Calculated properties

LDA predicts that a 2D sheet of monoclinic S6Sn2V (C2/m) (1-layer) has a work function of 6.21 eV.

r2SCAN gives the (11-20) face of rhombohedral calcium subnitride (R-3m) (3.6 Å thick film) (remark: doubtful) a work function of 2.04 eV. When Ca2N (R-3m) is measured, the work function is 3.5 eV (photoemission).

r2SCAN predicts that the (1 1 0) face of rock-salt tin(II) selenide (18.9 Å thick film) has a work function of 4.18 eV. In the lab, SnSe (Pnma) shows a work function of 3.9 eV.

LDA gives the (11-20) face of trigonal CGeSi2 (P3m1) (5.1 Å thick film) a work function of 4.94 eV.

PBE gives a thin film exposing the (001) face of palladium (approx. thickness 10 Å, Cu instead of the outermost Pd) a work function of 4.50 eV.

PBEsol+D3(BJ) gives Si substituting for Sb (site 3 of 4) in a sheet of Sb6SSe4Te4 (5.56% Si) (remark: doubtful) a work function of 4.74 eV.

PBEsol gives the (0 1 0) face of orthorhombic N3Ti2Zr (Immm) (6.6 Å thick film) a work function of 2.63 eV.

LDA gives a (0001) film of Sb (about 15 Å thick, with As for the outermost Sb) a work function of 4.98 eV.

PBE gives the (010) surface of TiTaSi4 (Amm2) (3.5 Å film) a work function of 4.77 eV.

PBE+D3 gives the (1 0 0) face of lautite (AsCuS) (16.8 Å thick film) a work function of 4.27 eV.

r2SCAN predicts that the (1 0 0) face of tetragonal AuZr2 (I4/mmm) (9.9 Å thick film) has a work function of 3.38 eV.

PBE gives the (001) surface of rock-salt TiN (Fm-3m) (10.6 Å film) a work function of 2.92 eV. When TiN (Fm-3m) is measured, the work function is 4.5 eV.

PBE gives the (0 1 0) face of orthorhombic C2HfNb (Pmmn) (6.9 Å thick film) a work function of 3.49 eV.

PBE predicts that the (1 0 0) face of MnP-type platinum monosilicide (8.4 Å thick film) has a work function of 4.99 eV. In experiments on PtSi (Pnma), the work function is 4.97 eV.

optB88-vdW predicts that the (0 1 0) face of orthorhombic Fe3Mn2 (Fmmm) (3.9 Å thick film) (remark: doubtful) has a work function of 4.77 eV.

LDA predicts that a 2D sheet of hexagonal niobium(IV) oxide (P63/mmc) (1-layer) has a work function of 7.39 eV.

BLYP gives the (1 0 0) face of monoclinic MoN6Ti5 (C2/m) (4.5 Å thick film) a work function of 2.80 eV.

r²SCAN+D4 gives the (111) surface of AuBi2 (Fm-3m) (16.4 Å film) a work function of 4.17 eV.

PBE+D3(BJ) predicts that the (1 1 1) face of bcc indium metal (5.5 Å thick film) has a work function of 4.08 eV. Experiment gives In (phase not stated) a work function of 4.12 eV (polycrystal or average over low-index faces).

PW91 predicts that the (100) surface of ZrPtSi2 (Pmn21) (6.1 Å film) has a work function of 4.16 eV.

optB88-vdW gives the (1 1 0) face of chalcopyrite zinc tin antimonide (6.7 Å thick film) a work function of 4.66 eV.

PBE predicts that the (1 0 0) face of epsilon-dititanium nitride (7.4 Å thick film) has a work function of 3.27 eV.

PBE predicts that the (1 0 0) face of orthorhombic AlNi2Sb (Pmn21) (7.7 Å thick film) has a work function of 4.49 eV.

PBE gives a thin film exposing the (11-20) face of tantalum(IV) carbide (approx. thickness 8 Å, Nb instead of the outermost Ta) a work function of 3.72 eV.